NiPt2Cu3 (#47) was studied in HSEsol, where its magnetic moment equals 0.25 μB/atom. ordered Hf0.75Ti0.25TaSi (#38) (-3% uniaxial deformation along [010], cell otherwise fixed) was studied in r2SCAN, where its density of states within about 0.4 eV of the Fermi level equals 0.449 states/eV per atom and its uniaxial stress, positive in tension equals -12.64 GPa. EuPd (#63) was studied in PBEsol+SOC, where its magnetic moment equals 3.43 μB/atom. Within BEEF-vdW, Ti4TaC5 (#87) is found to have a density of states within about 0.2 eV of the Fermi level of 0.228 states/eV per atom. Rb2Sn2SbBi (#156) was studied in SevenNet-l3i5 (machine-learned potential), where its lowest optical phonon at the zone centre (negative if imaginary) equals 18.55 cm⁻¹. Within PBEsol, TiNbMo6 (#123) (+1.5% [110]/[001] shear strain) is found to have a density of states within about 0.2 eV of the Fermi level of 0.602 states/eV per atom, an energy relative to the unstrained cell of 0.885 meV/atom and a shear stress of 1.158 GPa. ZrNi2Ge3 (#139) was studied in r2SCAN, where its density of states within about 0.4 eV of the Fermi level equals 0.387 states/eV per atom. Within PBEsol, KYIn2Cl6 (R3) is found to have a formation energy of -1.66 eV/atom. Within r2SCAN, PtZn (#59) is found to have a density of states within about 0.4 eV of the Fermi level of 0.326 states/eV per atom. Within PBEsol, silicon(IV) oxide (#180) is found to have a calculated smallest direct gap of 5.800 eV. In the lab, SiO2 (P42/mnm) shows an optical gap of 8.75 eV (single crystal, 290 K, optical absorption threshold). Within r2SCAN, a freestanding sheet of ZrSSe (remark: doubtful) is found to have an ionization potential of 6.81 eV. Within M11, Sr2TaNO3 (Immm) is found to have a calculated band gap of 7.07 eV.